r2SCAN predicts that rhombohedral NiZnO2 in R3m (moments alternating up-down-up-down) has an average DOS within approximately ±0.4 eV of the Fermi level of 0.429 states/eV per atom, a largest single-site spin moment (m_max) of 1.517 μB and an energy measured from the state obtained with initially parallel spins of 111.1 meV per Ni atom.

SOGGA11 predicts that tetragonal Mn2CaP2 in I4/mmm (alternating spin-up and spin-down (110) planes) has an average DOS within approximately ±0.4 eV of the Fermi level of 0.947 states/eV per atom and a largest single-site spin moment (m_max) of 0.620 μB. When Mn2CaP2 (P-3m1) is measured, the ordered moment is 4.2 μB (for Mn, give or take 0.5, at a low temperature, by neutron diffraction, on a single crystal).

PBEsol predicts that tetragonal NiCoPt4 in P4/nmm (under +3% shear between [110] and [001]) has an average DOS within approximately ±0.4 eV of the Fermi level of 1.221 states/eV per atom, a spin polarization P close to the Fermi level of -35.30 %, a largest single-site spin moment (m_max) of 2.010 μB, an elastic strain energy of 5.060 meV/atom and a tangential stress of 3.936 GPa.

PBEsol gives IrAlO4 in I41md an average DOS within approximately ±0.4 eV of the Fermi level of 0.328 states/eV per atom.